First-principles data

Compound & Symmetry & Case & Method & Calculated band gap [eV] & experimental value \\
\hline
tetragonal CoNb$_{2}$ & No. 140 & - & SG4 & 0.0 & - \\
tetragonal AlPt$_{2}$Ti & No. 123 & - & r²SCAN & 0.0 & - \\
rhombohedral zinc cyanamide (ZnCN$_{2}$) & No. 166 & - & MN12-SX & 3.4 & ZnCN2 (I-42d): band gap 4.32 eV (indirect gap) \\
Pb2HgO2Cl2 & C2/m & +1.2% biaxial strain in the (010) plane & DSH & 3.9 & - \\